DFT results

When CaCd(CO3)2 in R-3 is calculated with HSE06, the theoretical minimum direct energy gap is 6.35 eV and the theoretical electronic band gap Eg with SOC included is 5.53 eV. We ran HSE06 on AlS3Y in Pnma, No. 62 and found that its theoretical minimum direct energy gap is 3.27 eV. We ran HSE06 on B4WY in Pbam, No. 55 and found that its theoretical minimum direct energy gap is 0.55 eV. When Mg2OTe in Pmmn is calculated with HSE06, the theoretical minimum direct energy gap is 3.00 eV, the volumetric mass density is 4.58 g/cm^3 and the energy relative to the most stable decomposition products is 137 meV per atom. We ran HSE06 on inverse spinel zinc orthostannate in P4122, No. 91 and found that its theoretical minimum direct energy gap is 3.28 eV, its volumetric mass density is 6.40 g/cm^3 and its energy relative to the most stable decomposition products is 8 meV per atom. Experimentally, Zn2SnO4 (spinel, Fd-3m) has a density of 6.393 g/cm³ (X-ray density). We ran HSE06 on Ga2Se2Te in I41md, No. 109 and found that its theoretical minimum direct energy gap is 2.66 eV and its theoretical electronic band gap Eg with SOC included is 2.32 eV. We ran HSE06 on LiNbO3-type ZnSnO3 in R3c and found that its theoretical minimum direct energy gap is 3.15 eV. Measurements on ZnSnO3 (R3c) find a band gap of 3.4 eV. We ran HSE06 on YZnAsO in P4/nmm and found that its theoretical minimum direct energy gap is 1.81 eV and its theoretical electronic band gap Eg with SOC included is 1.70 eV. Experimentally, YZnAsO (P4/nmm) has a band gap of 1.9 eV (optical). When GaO3Sc in C2/m, No. 12 is calculated with HSE06, the theoretical minimum direct energy gap is 5.33 eV and the theoretical electronic band gap Eg with SOC included is 5.33 eV. We ran HSE06 on tetraphosphorus hexaoxide in P21/m, No. 11 and found that its theoretical minimum direct energy gap is 4.88 eV. When YbH2 in Pnma is calculated with HSE06, the theoretical minimum direct energy gap is 1.93 eV. We ran HSE06 on lithium triniobate in P21/c, No. 14 and found that its theoretical minimum direct energy gap is 4.78 eV, its theoretical electronic band gap Eg with SOC included is 4.73 eV, its volumetric mass density is 5.00 g/cm^3 and its energy relative to the most stable decomposition products is -2 meV per atom. Experiment gives it a band gap of 3.76 eV (powder, diffuse reflectance). When AgErTe2 in P-421m, No. 113 is calculated with HSE06 (remark: 4f levels left out), the theoretical minimum direct energy gap is 1.45 eV. When α-BaZn2As2 in Pnma is calculated with HSE06, the theoretical minimum direct energy gap is 0.82 eV, the volumetric mass density is 5.93 g/cm^3 and the energy relative to the most stable decomposition products is -106 meV per atom. We ran HSE06 on K3I2Br in P-3m1 and found that its theoretical minimum direct energy gap is 4.86 eV. We ran HSE06 on GaKTe2 in I-42d, No. 122 and found that its theoretical minimum direct energy gap is 2.13 eV. We ran HSE06 on Sc2OSe2 in C2/m and found that its theoretical minimum direct energy gap is 2.48 eV, its volumetric mass density is 4.32 g/cm^3 and its energy relative to the most stable decomposition products is 43 meV per atom. We ran HSE06 on Cl3HgRb in Pnma, No. 62 and found that its theoretical minimum direct energy gap is 4.19 eV. We ran HSE06 on Ca5O6Sr in C2/m, No. 12 and found that its theoretical minimum direct energy gap is 5.47 eV and its theoretical electronic band gap Eg with SOC included is 5.17 eV. We ran HSE06 on GaInTe4Zn in I-4, No. 82 and found that its theoretical minimum direct energy gap is 1.79 eV and its theoretical electronic band gap Eg with SOC included is 1.48 eV. We ran HSE06 on orthorhombic yttrium tungstate and found that its theoretical minimum direct energy gap is 6.23 eV and its theoretical electronic band gap Eg with SOC included is 6.16 eV. When Cu2HgS3SeSi in Pmn21, No. 31 is calculated with HSE06, the theoretical minimum direct energy gap is 1.50 eV, the volumetric mass density is 5.43 g/cm^3 and the energy relative to the most stable decomposition products is 23 meV per atom. When MgSe4Tb2 in Fd-3m, No. 227 is calculated with HSE06 (remark: 4f levels left out), the theoretical minimum direct energy gap is 2.07 eV. When double perovskite Ba2ErO6Sb is calculated with HSE06 (remark: 4f levels left out), the theoretical minimum direct energy gap is 5.67 eV.